DFT results

- Mn2NiS4 (Fd-3m), with the lattice vectors of NiCo2S4: PBEsol average distance from each atom to its closest neighbor 2.124 Å, Mn-site bond length averaged over the 6 nearest neighbours 2.253 Å
- tin disulfide (I-42d): AM05 electron effective mass m* 0.31 m_e
- Mg2Zn3O5 (Cm), -1.5% biaxial strain in the (001) plane: r²SCAN electron effective mass m* 0.28 m_e
- ordered CdS0.5Se0.5 (P3m1): PW91 ΔHf -0.6 eV per atom
- Ga2AsCl (Pmn21): PBEsol lattice constant a 3.964 Å, unit-cell parameter b 8.435 Å, lattice parameter c 5.019 Å, density ρ 4.943 g/cc, average distance from each atom to its closest neighbor 2.421 Å, distance from gallium to the closest atom in its first coordination shell 2.378 Å
- wurtzite magnesium sulfide (P6_3mc): PBE calculated Eg^dir 3.384 eV
- scheelite-type hafnium germanate: r2SCAN+SOC volume per atom 10 Å^3/atom [observed: volume 10.34 Å³/atom (diffraction)]
- Sn3CuAu2 (P6_3/mcm), +2% (0001) biaxial strain: PBEsol relative change in the (0001) interplanar spacing -1.101 %